crystal  space group  method  enthalpy of formation [eV per atom]  experimental value
In2Ti6Si2O(PO4)12  R-3  r2SCAN meta-GGA  -2.68  -
Hf2Zr2O  Cmce  r2SCAN meta-GGA  -1.20  -
Cu2HgSiSeS3  Pmn21  HSE06 hybrid DFT  -0.49  -
TiGeO4  I41md  r2SCAN meta-GGA  -2.53  -
Be4Te3Se  I-42m  r2SCAN+rVV10  -0.56  -
SrPt2Cd4  P42/mnm  r2SCAN+rVV10  -0.51  -
calcium pyrovanadate (Ca2V2O7)  P-1  r2SCAN meta-GGA  -3.02  formation enthalpy = -3083 kJ/mol (298 K, Kubaschewski's thermochemical tables)
Sc3Rh7P4  C2/m  r2SCAN+rVV10  -1.16  -